Simulation summary

compound	space group	system	theory	remark	result	experimental value
GdCr₇N₁₆	P6̄m2	-	r²SCANh	the magnetic order is undecided	largest atomic moment 6.82 μB; magnetisation 0.23 T	-
(100)-oriented Sr₂TaN₃ surface	Cmc2₁	-	r2SCAN	-	surface energy 0.75 J/m2	-
(100)-oriented Chevrel-phase MgMo₃Se₄ surface	P1̄	-	r2SCAN	-	surface energy 0.47 J/m2	-
CdI2-type germanium diiodide	P3̄m1	-	HSE06	-	theoretical band gap 2.58 eV	band gap 2.59 eV (optical measurement)
RhAuSn₂	C2/m	-	r2SCAN	-	formation energy -0.34 eV/atom	-
SrCaTi₂O₆	Pmc2₁	-	the study of doping limits (r²SCAN, against HSE06's band edges)	-	n-type doping limit below the conduction-band bottom -0.91 eV	-
BaCoN	Pnma	-	r2SCAN	-	density 5.60 g/cm³; energy above competing phases 21 meV/atom; cohesive energy 4.38 eV/atom; states at Fermi level 0.28 per eV per atom	-
Sr2CuAsTe	P63/mmc	-	an optimally tuned hybrid with spin-orbit coupling	-	theoretical band gap 1.18 eV	-
PrFeGe2O7	P21/c	-	r²SCAN+U	-	formation energy -2.33 eV/atom	-
Mg24HgZn7O32	P-42m	-	r2SCAN	-	density 4.74 g/cm³; energy above competing phases 50 meV/atom; cohesive energy 4.78 eV/atom	-
(011)-oriented SrCaI₄ surface	P2₁2₁2₁	-	r²SCAN+rVV10	-	surface energy 0.31 J/m2	-
(0001)-oriented W₄Pt₂C₃ surface	P6₃/mmc	slab: large	r2SCAN	-	adsorption energy of F by r2SCAN 0.13 eV	-